First-principles data

## boron arsenide (P63/mmc, hexagonal)
rev-vdW-DF2 results
average volume per atom: 18.5 Å^3/atom
experiment: BAs (F-43m): volume 13.63 Å³/atom (diffraction)

## double perovskite barium nickel tungstate
GGA-PBEsol results
D_calc: 7.926 g/cm³
mean nearest-neighbour (NN) spacing: 2.127 Å
a-axis length: 8.010 Å
average distance from the Ni site to its 6 nearest neighbors: 2.072 Å
experiment: a = 8.067 Å (powder XRD)

## Cu3MgO4 (I4mm, tetragonal)
rev-vdW-DF2 results
magnetic moment: 0.10 μB per atom

## Sn3GeO8 (Immm, orthorhombic)
HSE06@PBE results
computed smallest direct gap: 2.353 eV

## In2Cu3Au3 (Amm2, orthorhombic)
PET-OMAD-S (machine-learned potential) results
bulk modulus B: 112 GPa

## GaAl2InAs3Sb (P1, triclinic), P1 order with 54% unlike pairs
HSE results
computed energy band gap: 1.34 eV

## Ta2MoCo9 (R-3m), +0.8% uniaxial strain along [0001]
EAM (force field) results
average volume per atom: 12.3 Å^3/atom

## C (Fd-3m)
PET-OMAD-S (machine-learned potential) results
Vickers hardness (empirical model): 71.13 GPa
longitudinal sound speed in the polycrystalline material: 17.21 km/s
v_t (polycrystal): 11.51 km/s
elastic Debye temperature θ_D: 2108 K
experiment: microindentation hardness 8000 kgf/mm² (diamond, 50 g load), longitudinal speed of sound 18.3 km/s (diamond), transverse speed of sound 12.31 km/s (cubic, 298 K, quasi-isotropic), Debye temperature 1860 K (diamond)